When La₂O₂Te [I4/mmm] is calculated with HSE06 hybrid DFT, the calculated direct band gap is 3.06 eV and the calculated energy gap including spin-orbit interaction is 2.58 eV. We ran r2SCAN meta-GGA on the (01-11) surface of SrGaGeH [P3m1] (remark: may be polar) and found that its surface energy is 1.0 J/m^2. When HfPd [Cmcm] is calculated with r2SCAN meta-GGA, the elongation of the Wulff polyhedron is 1.01, the equilibrium crystal shape (ECS) flatness is 1.12, the fractional area of the dominant set of symmetry-equivalent faces on the Wulff polyhedron is 43 %, the mean surface energy of the equilibrium morphology is 1.81 J/m^2, the energy of formation for a particle 5 nanometres in size is -0.419 eV per atom and the equilibrium morphology sphericity is 0.94. We ran r2SCAN meta-GGA on Ca₂NiCoN₂ [P4₂/mnm] and found that its magnetic moment is 0.2 μB/atom. When SnGeO₄ [P2₁/c] is calculated with HSE06 hybrid DFT, the calculated direct band gap is 3.14 eV, the calculated energy gap including spin-orbit interaction is 3.14 eV, the mass per unit volume is 6.68 g/cc and the E_compound − E_competing phases is 36 meV/atom. We ran r2SCAN meta-GGA on the (101) surface of bct Sn [I4/mmm] and found that its WF is 4.0 eV. In experiments on Sn (I41/amd), the work function is 4.5 eV. When a (101̄1) slab of Ni₂SbTe [P6̄m2] is calculated with r2SCAN meta-GGA, the energy of adsorption of H₂O (r²SCAN meta-GGA) is -0.15 eV, the energy of adsorption of NH₃ (r²SCAN meta-GGA) is -0.44 eV and the H₂O adsorption energy minus NH₃ adsorption energy with the r2SCAN meta-GGA functional is 0.294 eV. We ran r2SCAN meta-GGA on scheelite-type YVO₄ and found that its bulk modulus K is 155 GPa. As measured, it has a bulk modulus of 138 GPa (powder, high-pressure XRD). When K2Se2O7 [C2/c] is calculated with HSE06 hybrid DFT, the calculated band gap Eg is 5.3 eV. When TmAuGa₂ [Cmcm] is calculated with r2SCAN meta-GGA, the volume per atom is 19 Å3/atom. We ran r2SCAN meta-GGA on NaAg₅In [I4̄m2] and found that its magnetic moment is 0.0 μB/atom. We ran r²SCAN+rVV10 on Pb₇HfSn₈Te₁₆ [C2/m] and found that its magnetic moment is 0.0 μB/atom. When ZrPdSn [F-43m] is calculated with a fit to the RPA's screening (on r²SCAN's bands), the range-separation parameter is 1.36 Å⁻¹. We ran DD-r²SCANH with spin-orbit coupling on BaAlBO₄ [C2] and found that its excess of the smallest direct bandgap over the fundamental bandgap at the DD-r2SCANH level is 0.01 eV. We ran r2SCAN meta-GGA on C in an interstitial position in Sc₅HfN₄ [C2/m] and found that its E_bind (single C interstitial) is 2.17 eV, its effective volume of one added carbon atom is 2.0 Å3 and its change in total magnetic moment of the cell on adding one C atom is 0.00 μ_B. When a (100) slab of Cu₂ZnGeSeS₃ [Cm] is calculated with r²SCAN+rVV10 (remark: may be polar), the surface energy is 0.7 J/m^2.